Computed values

Crystal & Space group & System & Method & Remark & Result & measured \\
\hline
CdPbO3 & R-3c & - & DFT-HSE06 & - & calculated band gap Eg 0.45 eV & - \\
Rb3W & Fm-3m & - & PET-OMAD-S (machine-learned potential) & doubtful: the cell and its end members may not have kept one structure & enthalpy of mixing ΔH_mix with respect to pure Im-3m rubidium and Im-3m tungsten 2061 meV atom⁻¹ & - \\
L10 PdZn & P4/mmm & - & DFT-PBE & - & basal-plane ρλ 15.11 10⁻¹⁶ Ω m²; ρ0λ along c 7.493 10⁻¹⁶ Ω m² & - \\
LaPd2Pb & P4/mmm & - & PET-OMAD-S (machine-learned potential) & - & E_form -0.58 eV/atom & - \\
Zr3Sc & Pm-3m & - & DFT-PBEsol & - & mean density of states in a window of roughly ±0.2 eV centred on EF 1.458 states/eV per atom; ⟨vF⟩ 3.537 10⁵ m/s; directionally averaged bare plasma frequency 5.010 eV; ρ0λ averaged over transport directions 8.199 10⁻¹⁶ Ω m² & - \\
beryllium hydride & P42/mnm & - & GW (G0W0@PBE) & - & calculated band gap Eg 4.96 eV & - \\
CsCl-type PdCu & - & +2.4% (001) biaxial strain, out-of-plane dimension fixed & DFT-PBEsol & - & lowest zone-center optical phonon frequency (negative if imaginary) 196.5 1/cm; 300 K lattice-scattering resistivity in the basal plane 5.114 μΩ cm; c-axis electron-phonon resistivity at 300 K 5.016 μΩ cm; λep 0.119; electronic mean free path ℓ at 300 K 25.86 nm & unstrained PdCu (Pm-3m): resistivity = 5.48 μΩ cm (polycrystal, 295 K, resistometry) \\
ordered Hf0.25Zr0.25Ti0.5N & P4mm & - & DFT-PBEsol & - & compression modulus 274 GPa & - \\
LaRh2Ge2 & I4/mmm & - & DFT-r2SCAN & - & mean density of states in a window of roughly ±0.2 eV centred on EF 0.502 states/eV per atom & - \\
Heusler ScPd2In & Fm-3m & - & rev-vdW-DF2 & - & mean density of states in a window of roughly ±0.2 eV centred on EF 0.508 states/eV per atom; ⟨vF⟩ 6.411 10⁵ m/s & - \\
VW2MoC4 & Pmm2 & - & DFT-r2SCAN & - & compression modulus 360 GPa & - \\
Ti4Mo2CN & P-3m1 & - & DFT (LDA) & - & mean density of states in a window of roughly ±0.2 eV centred on EF 0.886 states/eV per atom & - \\
ordered Sn0.25Si0.75 & P3m1 & biaxial ε∥ = -0.8%, (0001) plane & vdW-DF-cx & - & mean atomic volume 23.6 Å^3/atom & - \\
beta-silicon carbide & - & uniaxial [110] strain of +2% & DFT-PBEsol & - & ρ_calc 3.161 g/cm^3; mean distance to the closest neighbouring atom 1.891 Å; minimum first-shell coordination distance d_min of Si 1.891 Å; distance from Si to its farthest first-shell neighbor 1.906 Å; ⟨ε⊥⟩ -0.326 % & unstrained SiC (3C, F-43m): density = 3.21 g/cm³ \\
zinc-blende ZnSe & - & +2.25% (001) biaxial strain, out-of-plane dimension fixed & PBE0@PBE & - & calculated smallest direct gap 2.853 eV & ZnSe (F-43m): band gap = 2.7 eV (p-type) \\
zinc-blende Si0.5Ge0.5 & - & biaxial ε∥ = -1.6%, (001) plane & B3LYP & - & calculated smallest direct gap 3.170 eV & - \\
Ru3Rh & Pm-3m & - & MACE-MPA-0 (machine-learned potential) & - & mean atomic volume 14.0 Å^3/atom & - \\
TaCuNiAl & P4mm & - & DFT-r2SCAN & - & compression modulus 182 GPa & - \\
rock-salt lead(II) selenide & Fm-3m & - & WC & - & effective mass of electrons 0.12 m_e & electron mass = 0.07 m_e (300 K) \\
MgAu & P4/nmm & - & DFT (LDA) & - & mean density of states in a window of roughly ±0.2 eV centred on EF 0.336 states/eV per atom; ⟨vF⟩ 9.576 10⁵ m/s & - \\
ZrNbMoC2 & R3m & - & DFT-PBEsol & - & second-order elastic constant C33 423.7 GPa; second-order elastic constant C44 98.76 GPa; directionally averaged bare plasma frequency 3.861 eV; basal-plane Drude plasma energy ħω_p 3.927 eV; intraband plasma energy for polarisation parallel to the c axis 3.726 eV; ρ0λ averaged over transport directions 17.65 10⁻¹⁶ Ω m² & - \\
CaZn2P2 & P-3m1 & at 20 GPa & rSCAN & - & calculated band gap Eg 0.87 eV & - \\
Si2GeSn & Fmm2 & - & GFN1-xTB (tight binding) & - & mean atomic volume 25.9 Å^3/atom & - \\
LuCuS2 & P3m1 & - & DFT-PBEsol & without LO-TO splitting & highest Γ-point phonon frequency 348 1/cm & - \\